LDA run on TiS2 [P-3m1, No. 164], biaxially strained by +2.4% in the (0001) plane finished: V/N = 18 Å3/atom; vs experimental value: unstrained TiS2 (P-3m1): volume 19.14 Å³/atom (diffraction)
PBE run on ordered FeS0.5Se0.5 [P2_1/m, No. 11], -2% axial strain in the [100] direction finished: highest spin moment of any atom = 2.644 μ_B, strain-induced change in total energy = 1.434 meV atom⁻¹, axial stress under uniaxial loading (tensile positive) = -1.514 GPa
PBEsol run on Co2Fe [R3m, No. 160] finished: DOS within ~0.2 eV of E_F = 1.005 states/eV per atom, degree of spin polarisation around E_F = -34.07 %, highest spin moment of any atom = 2.704 μ_B
revPBE run on WZ InP, +3% axial strain in the [0001] direction finished: frequency of the lowest Γ-point optical mode (negative values denote imaginary frequencies) = 55.39 1/cm
PBE run on W2SeO9 [P4/mmm, No. 123], using the W2MoO9 cell parameters finished: mean NN distance = 1.912 angstrom, mean distance d_avg of the 6 nearest atoms from the Se site = 1.910 angstrom
LDA run on NaCaNbBiO6 [F-43m] finished: calculated VBM–CBM gap = 0.0 eV
r2SCAN+D3(BJ) run on ordered MoS0.5Se1.5 [P3m1, No. 156] finished: calculated min. direct gap = 1.200 eV
rigid-ion Morse (force field) run on rutile GeO2 [P42/mnm], +1% uniaxial strain along [001] finished: V/N = 9 Å3/atom; vs experimental value: unstrained GeO2 (P42/mnm): volume 9.26 Å³/atom (diffraction)
PBEsol run on InGa2SbBi2 [P3m1, No. 156], +1.5% (0001) biaxial strain, out-of-plane dimension fixed finished: DOS within ~0.2 eV of E_F = 0.082 states/eV per atom, strain-induced change in total energy = 4.415 meV atom⁻¹, avg. in-plane stress (+ = tension) = 1.425 GPa
PBE run on ordered Ta0.5Nb0.5P [Imm2, No. 44], +1% axial strain in the [100] direction (remark: doubtful: the k-mesh, or the interpolation on it, may be too coarse) finished: frequency of the lowest Γ-point optical mode (negative values denote imaginary frequencies) = 155.9 1/cm
PBEsol run on wurtzite ZnTe [P63mc] (remark: doubtful) finished: total (electronic + ionic) dielectric constant = 11; vs experimental value: ZnTe (zincblende): static permittivity 10.1 (clamped)
PET-OMat-S (machine-learned potential) run on ferroelectric orthorhombic ZrO2, biaxially strained by +1% in the (100) plane finished: strain-induced change in total energy = 3.000 meV atom⁻¹, avg. in-plane stress (+ = tension) = 4.106 GPa
PBE run on D03 AlCu3 finished: V/N = 13 Å3/atom
LDA run on InS, sheet finished: average in-plane Young's modulus of the sheet = 57.88 N/m
PBE run on thortveitite-type Sc2Si2O7, biaxially strained by -2% in the (001) plane finished: electron effective mass = 2.07 mₑ
PBEsol run on ordered AlAs0.25Sb0.75 [R3m, No. 160], +3% (0001) biaxial strain, out-of-plane dimension fixed (remark: without LO-TO splitting) finished: top zone-centre optical mode = 336 1/cm
r2SCAN run on NaAg2FeO3 [P42/mnm] finished: highest spin moment of any atom = 2.810 μ_B
PBEsol+D3(BJ) run on ordered In0.25Al0.75P [Pm, No. 6], under an applied pressure of 0.5 GPa finished: calculated min. direct gap = 1.648 eV
PBEsol run on NiClI, free-standing 2D crystal finished: net magnetic moment μ = 0.7 μB per atom
PBEsol run on InSc5N6 [C2/m, No. 12] (remark: doubtful) finished: average electronic part of the relative permittivity = 10.47, static refractive index n(0) averaged over directions = 3.236
PBE0 run on H4InNF4 [I4/mcm, No. 140], using the H4GaNF4 cell parameters finished: calculated min. direct gap = 6.984 eV
PET-OMat-S (machine-learned potential) run on ZrGeSi [F222, No. 22] finished: V/N = 18 Å3/atom
optB88-vdW run on Ni2LuB2C [I4/mmm, No. 139], biaxially strained by +1.2% in the (110) plane finished: V/N = 11 Å3/atom
Tersoff (force field) run on SiGe7 [Cm], +2% biaxial strain in the (010) plane finished: V/N = 23 Å3/atom